Zn₂Sn₂As₃P (C2, no. 5)
functional: GW (G₀W₀@r²SCAN)
calculated band gap: 0.96 eV

K₂TlBiF₆ (R3, no. 146)
functional: hybrid DFT (HSE06)
calculated band gap: 5.18 eV

La₆RuAg₂ (P2₁/c, no. 14)
functional: DFT (r2SCAN)
calculated band gap: 0.00 eV

Rb₂MnSnCl₆ (Fm3̄m, no. 225)
functional: hybrid DFT (HSE06)
calculated band gap: 3.33 eV

Na2MnSe2S (C2/m)
functional: hybrid DFT (HSE06)
calculated band gap: 0.89 eV

Ni₆PdO₈ (Fm3̄m, no. 225)
functional: hybrid DFT (HSE06)
calculated band gap: 3.22 eV

LiAgGa₂Se₄ (I4̄, no. 82)
functional: hybrid DFT (HSE06)
calculated band gap: 2.31 eV
lab value: Li0.5Ag0.5GaSe2 (alloy, I-42d): band gap = 2.2 eV

La₂MnCrO₆ (P2₁/c, no. 14)
functional: r²SCAN+U
calculated band gap: 0.70 eV

La₂Au₂Ga (P4/mbm, no. 127)
functional: DFT (r2SCAN)
calculated band gap: 0.00 eV

CuCr2PuO8 (Cmmm)
functional: hybrid DFT (HSE06)
calculated band gap: 0.82 eV

YInVCl₆ (P3̄1c, no. 163)
functional: hybrid DFT (HSE06)
calculated band gap: 3.86 eV

iridium trioxide (R3̄c, no. 167)
functional: hybrid DFT (HSE06)
calculated band gap: 0.00 eV

MnIrO4 (Cmmm)
functional: hybrid DFT (HSE06)
calculated band gap: 0.00 eV

PrNdH₂I₄ (P6̄m2, no. 187)
functional: hybrid DFT (HSE06)
remark: 4f levels left out
calculated band gap: 3.64 eV

Al₂GeS₄ (C2/m, no. 12)
functional: hybrid DFT (HSE06)
calculated band gap: 0.93 eV

TlSnVI₆ (P312, no. 149)
functional: r²SCAN+U+rVV10
calculated band gap: 0.33 eV